r²SCAN predicts that VPtBe (P6_3/mmc, no. 194) (no spin) has a volume of 12.0 Å³ per atom.
PBE predicts that LaCuOS (P4/nmm, no. 129) has a volume of 17.1 Å³ per atom. Experimentally, LaCuOS (P4/nmm) has a volume of 17.00 Å³/atom (diffraction).
r2SCAN+U+rVV10 gives FeIrBr6 (P-31c, no. 163) a volume of 26.6 Å³ per atom.
r²SCAN gives W2FeB6 (R-3m, no. 166) a volume of 9.1 Å³ per atom.
r²SCAN gives LiCo2Se2 (P4mm) a volume of 18.0 Å³ per atom.
PBE predicts that LaUO4 (I4_1/a, no. 88) has a volume of 14.0 Å³ per atom.
r²SCAN gives TiFeAs (P4/nmm) a volume of 14.3 Å³ per atom.
HSE06 gives RaCuScSe2S (Cmcm, no. 63) a volume of 23.9 Å³ per atom.
r²SCAN gives Sc4Ag2ZnSn2 (P-3m1, no. 164) a volume of 21.1 Å³ per atom.
r²SCAN predicts that CsPbF3 (R3c) has a volume of 22.1 Å³ per atom. In the lab, it shows a volume of 21.84 Å³/atom (diffraction).
r2SCAN+U gives K3CrBr5F (Pm, no. 6) a volume of 29.6 Å³ per atom.
r²SCAN predicts that BaP3 (C2/m, no. 12) has a volume of 25.0 Å³ per atom.